First-principles data

We ran mBJ on Sr2PbO4 (strontium orthoplumbate) (I4/mmm, tetragonal) and found that its theoretical lowest direct bandgap is 2.801 eV. Experimentally, Sr2PbO4 (Pbam) has an optical gap of 1.75 eV (roughly, at room temperature, by diffuse reflectance, on a powder).
We ran DFT-PBEsol on BeZnS2 (P-4m2) (+3% biaxial strain in the (001) plane, other dimensions held) and found that its theoretical lowest direct bandgap is 3.057 eV.
We ran r2SCAN+D3(BJ)-ATM on CuS7SnY3 (P63, hexagonal) (+3% biaxial strain in the (0001) plane, other dimensions held) and found that its average electronic part of the relative permittivity is 6.816 and its orientationally averaged refractive index in the long-wavelength limit is 2.611.
We ran DFT-HSE06 on Pb4SnS4Se (R-3m) (+2% biaxial strain in the (0001) plane) and found that its theoretical bandgap energy is 0.39 eV.
When ZrTiCu (P4/nmm) is calculated with DFT-r2SCAN, the ab-plane electron-phonon resistivity at room temperature is 31.01 micro-ohm cm, the phonon-limited resistivity along the c axis at room temperature is 53.71 micro-ohm cm, the EPC constant λ is 0.448 and the conduction-electron mean free path at room temperature is 4.966 nm.
We ran DFT-HSE06 on Ge2Bi2Se5 (R3m) and found that its theoretical bandgap energy is 0.23 eV.
We ran DFT-r2SCAN on BaInPtZn (R3m, rhombohedral) (-0.75% uniaxial strain along [0001]) and found that its mean ε_trans is 0.154 %.
We ran DFT-PBEsol on AuNSr2 (R3m, rhombohedral) and found that its lowest q = 0 optical phonon frequency ν_opt (minus sign if imaginary) is 63.35 cm-1.